Simulation summary

formula  symmetry  case  observed  theory  atomic volume [A^3/atom]
ordered CuZn0.5Cd0.5VO4  #12  -  -  r2SCAN meta-GGA  11.7
Al4AsB2N4P  #8  -  -  PET-OMat-S (machine-learned potential)  11.6
Cu2MgSnTe4  #121  -  -  DFT-LDA  29.2
La2O2Te  I4/mmm  +0.75% uniaxial strain along [110]  unstrained La2O2Te (I4/mmm): volume 22.13 Å³/atom (diffraction)  GGA-PBEsol  21.7
ordered Na0.5Li0.5BeP  #164  -  -  vdW-DF2  16.2
Ba3Lu2O6  #139  -  -  r2SCAN-L  18.0
ordered In0.75Al0.25Bi  #6  -  -  PET-MAD-S 1.6 (machine-learned potential)  36.8
AlIrTiZn  #216  -2% uniaxial strain along [111]  -  MS0  14.1
GeSiC  Imm2  -1.5% uniaxial strain along [100]  -  PET-OMAD-S (machine-learned potential)  14.0
Ba2CuO3  #71  +1% uniaxial strain along [001]  -  PET-MAD-S 1.6 (machine-learned potential)  17.0
ordered Mg0.5Zn0.5S0.5Se0.5  #160  -2.4% biaxial strain in the (10-10) plane  -  GGA-PBEsol  21.9
ordered Rb0.5Na0.5ZnAs  #99  -  -  vdW-DF2  27.4
O12Pb5Sn3  #1  +0.5% biaxial strain in the (001) plane  -  MACE-MPA-0 (machine-learned potential)  15.7
Y2SiS  I41/amd  -  -  GGA-PBEsol  22.2
Ba2ZnSeO6  Fm-3m  -  -  MACE-MPA-0+D3(BJ) (machine-learned potential)  13.0
Cd3Hg2ZnS6  P3m1  -  -  DFT-LDA  23.4